Computed values

Within MACE-MPA-0 (machine-learned potential), Ir₅RuSi₄Ta₂ in I4/mmm, #139 is found to have a mean atomic volume of 13.9 A^3/atom. Within TASK, C₆Cr₃Ti₂W in C2/m, #12 is found to have a DOS near EF (about ±0.4 eV) of 0.336 states/eV per atom, a spin polarization near the Fermi level of 41.03 % and a maximum spin magnetic moment on a single atom of 2.595 μB. Within PBEsol, Cu₆GeSi in Pmm2, #25 (-3% [100] uniaxial strain) is found to have a DOS near EF (about ±0.2 eV) of 0.274 states/eV per atom, a strain-induced change in total energy of 6.018 meV/atom and an applied uniaxial stress (σ > 0 for tension) of -5.279 GPa. NaO₆Zr₃ in Cm, #8 was studied in r²SCAN, where its formation energy equals -3.31 eV per atom. Ca2CrP3 in P-1 (-3% biaxial strain in the (001) plane, other dimensions held) was studied in HSE06, where its calculated VBM–CBM gap equals 0.00 eV. As₂GeO₈Pb in C2/m, #12 was studied in revTPSS, where its electron band mass equals 0.48 m0. Within r²SCAN, RuTi in Imma, #74 is found to have a mean atomic volume of 14.6 A^3/atom. Experimentally, RuTi (Pm-3m) has a volume of 14.42 Å³/atom (diffraction). Y2AuAg3 in P4mm was studied in PBEsol, where its a equals 3.682 Å, its c lattice constant equals 9.041 Å, its ρ_calc equals 9.464 g cm⁻³ and its average nearest-neighbour interatomic distance equals 2.960 Å. Bi₂GeTe₄ in I4̄m2, #119 was studied in HSE06 (remark: doubtful: it includes the strain energy of another functional's geometry), where its formation energy equals -0.06 eV per atom. In the lab, Bi2GeTe4 (alloy, R-3m) shows a formation enthalpy of -114 kJ/mol (quantitative DTA). In₂Os in Fddd, #70 was studied in SOGGA11-X, where its calculated VBM–CBM gap equals 1.96 eV. Within TM, Ca₃In₂O₆ in I4/mmm, #139 (with the lattice vectors of Sr₃In₂O₆) is found to have a median of the optical transition energies of 6.338 eV. C₄H₆N₆O₃ in C2/c, #15 (under biaxial strain of +2.4% in the (001) plane, other dimensions fixed) was studied in r²SCAN, where its hole effective mass (harmonic mean over directions) equals 4.442 m0. CNTi₂ in P3̄m1, #164 was studied in LDA, where its mean atomic volume equals 9.5 A^3/atom. Fe₃SnU₂ in P6₃/mmc, #194 was studied in PBEsol (remark: doubtful), where its formation energy equals -0.05 eV per atom. GePd₂Si in Pmma, #51 was studied in SevenNet-l3i5 (machine-learned potential), where its formation energy equals -0.40 eV per atom. Ba₃Ge₃Pb₂SbSr₃ in C2, #5 (under biaxial strain of -2% in the (010) plane) was studied in PBEsol, where its DOS near EF (about ±0.4 eV) equals 0.536 states/eV per atom, its strain-induced change in total energy equals 6.495 meV/atom and its mean in-plane stress σ∥ (positive = tensile) equals -1.605 GPa. Ga₂N₅Sc₂Y in R3m, #160 was studied in LAK, where its electron band mass equals 0.48 m0. C3H3IO2 in Cmce (at 1 GPa) was studied in r²SCAN+D3(BJ), where its electron band mass equals 1.82 m0. As₂Cr in Pnnm, #58 (collinear uudd ordering) was studied in r²SCAN, where its maximum spin magnetic moment on a single atom equals 1.922 μB and its total energy with respect to the solution started from parallel spins equals 45.10 meV per Cr atom. C₃H₅N₃O₈ in Cmc2₁, #36 was studied in r²SCAN+D3(BJ), where its calculated VBM–CBM gap equals 4.08 eV. TaCrNi6 in Pmm2 was studied in PET-OMat-S (machine-learned potential), where its mean atomic volume equals 11.6 A^3/atom. Within r²SCAN, KCuH3 in I4/mmm is found to have a mean atomic volume of 11.9 A^3/atom. X2-O₅Sc₂Si (under biaxial strain of -0.75% in the (001) plane) was studied in PBEsol, where its calculated Eg (direct) equals 4.665 eV. Within AM05, FeLa₂OsSi₄ in Amm2, #38 (remark: doubtful: it includes the strain energy of another functional's geometry) is found to have a formation energy of -0.70 eV per atom.